Simulation summary

With HSE06 with spin-orbit coupling, we obtain for InSbSe [P3m1] a difference between the direct and fundamental band gaps (HSE06+SOC) of 0.00 eV and a spin–orbit lowering of the HSE06 gap Eg of 0.11 eV.

Calculations on Ba₈GeMo₇O₃₂ [P2] with r²SCAN+U yield an E_f of -2.55 eV per atom.

Calculations on RbHf3TiN5 [R3m] with r2SCAN meta-GGA yield a mass density of 9.57 g/cm3, a formation energy with respect to competing phases of 49 meV atom⁻¹, an E_coh of 6.50 eV per atom and a DOS at the Fermi level of 0.16 per eV per atom.

With r2SCAN meta-GGA, we obtain for Si₃₃C₃₁ [P4̄3m] an E_f of -0.23 eV per atom.

With r2SCAN meta-GGA, we obtain for Na2CeO3 [C2/c] a net magnetization of 0.00 μ_B/atom.

Calculations on Ag₈Mn₇PoF₄₈ [P1] with r²SCAN+U yield a net magnetization of 0.00 μ_B/atom.

Calculations on Zn₃As₂Se₆(110) [I4̄3m] with r²SCAN+rVV10 yield a VBM depth below vacuum of 5.86 eV.

Calculations on Ba2XeO6 [P-3m1] with r²SCAN+rVV10 yield a cell volume per atom of 14.6 Å^3/atom.

With HSE06 hybrid DFT, we obtain for Y₂Cu₂O₅ [Pna2₁] (remark: the magnetic order is undecided) a maximum on-site magnetic moment of 0.71 Bohr magnetons, a magnetization of 0.00 T and a lowest energy among non-FM spin configurations, referenced to FM of 0.0 meV per magnetic atom.

With r²SCAN+rVV10, we obtain for GaAlGe₂Se₂(101̄1) [R3m] an E_surf of 0.82 J m⁻².

With r²SCAN+rVV10, we obtain for NiAs-type PtBi [P6₃/mmc] a mass density of 14.79 g/cm3, an E_coh of 4.60 eV per atom and a DOS at the Fermi level of 0.438 per eV per atom.

With G0W0 from r²SCAN (with r²SCAN's spin-orbit coupling added), we obtain for chalcopyrite MgSnAs₂ a calculated smallest direct gap from G0W0 with spin-orbit coupling of 1.42 eV and a calculated G₀W₀+SOC gap difference Eg(direct) − Eg(fundamental) of 0.00 eV.

With r2SCAN meta-GGA, we obtain for half-Heusler HfIrSb [F-43m] an E_f of -1.05 eV per atom.

With r2SCAN meta-GGA, we obtain for TiAl₂Si(112) [P4₂/mmc] an E_surf of 1.29 J m⁻².

With HSE06 hybrid DFT, we obtain for Ba₂P₂S₆ [P2₁/c] a calculated direct band gap of 4.30 eV. Experiment gives Ba2P2S6 (P21/c) a band gap of 4.3 eV (powder, 295 K, UV-vis diffuse reflectance).

Calculations on LiSn₃ [I4̄2d] with HSE06+D3 yield a calculated energy gap of 0.00 eV.